We ran r2SCANh on Li$_2$Ti$_4$O$_9$ in No. 12 and found that its net magnetization is 0.00 Bohr magnetons per atom.
We ran Boltzmann equation in r2SCAN+rVV10 on ZnMnGa$_4$S$_8$ in No. 81 (remark: without scattering by spins) and found that its highest-to-lowest directional ratio of lattice thermal conductivity κ$_l$ at room temperature obtained by solving the BTE with r2SCAN force constants is 1.32, its lattice thermal conductivity along the least conductive direction at room temperature (BTE, r2SCAN) is 9.95 W/mK and its average κ$_{lat}$ (r2SCAN+vdW, 300 K) is 11.02 W/mK.
When NaCr$_2$Te$_4$ in No. 10 is calculated with r2SCAN meta-GGA, the shear modulus G is 14 GPa and the Young's modulus of elasticity is 37 GPa.
When SrAlSiN$_3$ in No. 4 is calculated with r2SCAN's bands fitted to HSE06's (with spin-orbit coupling), the HSE06+SOC band gap of the bands used is 4.61 eV.
We ran DFT (PBEsol) on Zr$_3$Co$_3$Ga in No. 63 and found that its Allen–Dynes logarithmic average frequency is 16.0 meV, its intrinsic London penetration depth is 71 nm, its ξ$_{clean}$ is 283 nm, its superconducting gap anisotropy on the Fermi surface is 36 % and its λ⟨ω²⟩ is 165 meV².
We ran r2SCAN meta-GGA on CaIn2O4 in Pnma and found that its net magnetization is 0.00 Bohr magnetons per atom.
We ran r2SCAN with independent particles and HSE06's gap, at long wavelengths on orthorhombic Ca$_2$Si (gap: HSE06, wavelength: 589, thickness: 500) and found that its static refractive index in the independent-particle approximation is 3.56 and its long-wavelength birefringence in the independent-particle approximation is 0.100. In experiments on Ca2Si (Pnma), the refractive index is 3.53 (film, transmission and reflection spectra).
When BaCu$_2$GeS$_4$ in No. 152 is calculated with r2SCAN+rVV10, the ρ$_{calc}$ is 4.53 g/cm^3, the energy relative to competing phases is -1 meV per atom and the atomization energy per atom is 4.33 eV/atom. Experiment gives BaCu2GeS4 (trigonal) a density of 4.32 g/cm³ (directly measured, not X-ray).
When Ca$_4$SbBr$_5$ in No. 12 is calculated with a photodiode's simulation (drift-diffusion, with HSE06's gap and AMSET on r2SCAN's bands), the photodiode f$_{3dB}$ is 1.26 GHz, the bandwidth × quantum efficiency is 1.26 GHz, the saturation current density J$_{sat}$ is 59.8 A/cm² and the quantum efficiency η at λ = 355 nm is 100 %.
When Hf$_2$Zr$_2$O in No. 123 is calculated with r2SCAN meta-GGA, the ρ$_{calc}$ is 9.99 g/cm^3, the energy relative to competing phases is 54 meV per atom and the electronic DOS g(E$_F$) is 0.67 per eV per atom.
When Sc3GeN2 in P63/mmc is calculated with HSE06 hybrid DFT (remark: without scattering by electrons; metallic, and in good metals electrons carry most of the heat; the lattice part leaves out scattering by electrons, so may be too high), the electronic thermal conductivity at room temperature from the Wiedemann–Franz law (r2SCAN) is 22.00 W/mK, the a-axis lattice thermal conductivity at room temperature (BTE, HSE06) is 9.42 W/mK, the b-axis lattice thermal conductivity at room temperature (HSE06, phonon BTE) is 9.42 W/mK, the lattice thermal conductivity along the c axis at room temperature (BTE, HSE06) is 6.89 W/mK, the average lattice thermal conductivity without isotope scattering at room temperature from the Boltzmann transport equation using HSE06 is 8.84 W/mK and the lattice thermal conductivity along the most conductive direction at room temperature from the Boltzmann transport equation with HSE06 is 9.42 W/mK.
We ran r2SCAN meta-GGA on the (10-10) Au$_2$InGaO$_4$ surface in No. 164 and found that its surface energy is 0.67 J m-2.
We ran r2SCAN+rVV10 on hexagonal Y$_2$O$_2$S in No. 164 and found that its enthalpy of formation is -3.57 eV/atom.
We ran HSE06 hybrid DFT on In$_3$AsP$_2$ in No. 9 and found that its computed E$_{gap}$ is 1.02 eV.
We ran an optimally tuned hybrid with spin-orbit coupling on Ga$_2$SiS in No. 122 and found that its computed E$_{gap}$ is 2.13 eV.
When IrAs3O9 in C2/c is calculated with r2SCAN meta-GGA, the net magnetization is 0.00 Bohr magnetons per atom.